DFT results

## Y$_2$ScInN$_4$ (space group Cmmm, no. 65), external pressure of 8 GPa
DFT-r2SCAN results
remark: doubtful
static dielectric constant: 60.4

## LuNbO$_4$ (space group F$\bar{4}$3m, no. 216)
DFT-r2SCAN results
static dielectric constant: 3.8
experimental value: LuNbO4 (C2/c): static permittivity = 17.4 (ceramic, microwave frequency (GHz))

## B$_4$PAs$_2$Sb (space group Pmm2, no. 25)
DFT-PBEsol results
remark: doubtful
static dielectric constant: 10.7

## Rb$_2$CaThTe$_4$ (space group P2/m, no. 10)
DFT-r2SCAN results
static dielectric constant: 10.7

## KIrTe2 (space group P-3m1)
DFT-PBEsol results
remark: doubtful
static dielectric constant: 14.2

## Ca$_3$MgO$_4$ (space group Cmmm, no. 65), uniaxial strain ε = -1.6% along [001]
r²SCAN+D3(BJ) results
static dielectric constant: 16.0
experimental value: Ca3MgO4 (alloy, Fm-3m): static permittivity = 10 (film, 15 nm, capacitance-voltage)

## Ga$_5$AlN$_6$ (space group Cmmm, no. 65), (001)-plane biaxial strain: -2%
DFT-r2SCAN results
static dielectric constant: 72.6

## Mg$_2$GeSe$_4$ (space group I$\bar{4}$2m, no. 121)
DFT-PBEsol results
static dielectric constant: 8.3

## Ba$_2$SrCaTe$_4$ (space group P2/m, no. 10)
DFT-PBEsol results
static dielectric constant: 12.7

## BaTiF6 (space group Fm-3m)
DFT-PBEsol results
static dielectric constant: 6.7

## Ra$_2$LaBiO$_6$ (space group C2/m, no. 12)
DFT-PBEsol results
static dielectric constant: 26.4

## MgCdZnO$_3$ (space group P$\bar{3}$m1, no. 164), uniaxial strain ε = -1% along [0001]
DFT-PBEsol results
remark: doubtful
static dielectric constant: 18.7

## Sb$_2$SiO$_5$ (space group Cmc2$_1$, no. 36)
DFT-PBEsol results
static dielectric constant: 41.8

## Ca2SF2 (space group P-3m1), +3% shear strain between [0001] and [1-100]
DFT-PBEsol results
static dielectric constant: 9.5

## IrPTe (space group Pmn2$_1$, no. 31)
DFT-PBEsol results
remark: doubtful
static dielectric constant: 23.5

## Cd$_2$SiGeN$_4$ (space group I$\bar{4}$, no. 82)
DFT-PBEsol results
static dielectric constant: 11.7

## MgZn$_5$S$_3$Se$_3$ (space group P3m1, no. 156), (0001)-plane biaxial strain: -1.2%
DFT-r2SCAN results
static dielectric constant: 8.4

## Ba$_2$LuSbO$_6$ (space group R$\bar{3}$m, no. 166), in the Ba$_2$LuBiO$_6$ lattice
DFT-r2SCAN results
static dielectric constant: 26.8

## NaAlSe$_2$ (space group I$\bar{4}$2d, no. 122)
DFT-r2SCAN results
static dielectric constant: 7.5

## BaSr$_2$O$_3$ (space group P$\bar{3}$m1, no. 164)
DFT-PBEsol results
static dielectric constant: 29.0

## Ba$_4$SrO$_5$ (space group I4/m, no. 87), applied [110]–[001] shear of +2.25%
DFT-PBEsol results
static dielectric constant: 90.2

## BaSrNb$_4$O$_{12}$ (space group P2/m, no. 10)
DFT-PBEsol results
static dielectric constant: 62.5
experimental value: Ba0.5Sr0.5Nb2O6 (alloy, P4bm): static permittivity = 450 (single crystal, 298 K)

## MgZn$_4$O$_5$ (space group I$\bar{4}$, no. 82)
DFT-r2SCAN results
static dielectric constant: 8.2

## MgSc2Se4 (space group I-42m)
r²SCAN+D3(BJ)-ATM results
static dielectric constant: 7.9